orthorhombic Mg3V2O8 (magnesium vanadium oxide) (Cmce), +0.5% biaxial strain in the (100) plane | r2SCAN | lattice parameter along the a axis: 6.011 Å | lattice parameter b: 11.50 Å | c-axis length: 8.331 Å | ρ_calc: 3.493 g/cm3 | nearest-neighbor distance averaged over all atoms: 1.791 Å | distance from oxygen to the closest atom in its first coordination shell: 1.695 Å; vs lab value: Mg3V2O8 (Cmce): a = 6.062, b = 11.44, c = 8.315 Å (powder, 298 K, X-ray diffraction, on the paper's own axes); unstrained Mg3V2O8 (orthorhombic, Cmce): density = 3.473 g/cm³ (calculated from X-ray cell)
WO3 (Pbcn) | HSE06 (remark: doubtful: the cell may not be fully relaxed) | lattice parameter along the a axis: 7.582 Å | lattice parameter b: 7.726 Å | c-axis length: 7.522 Å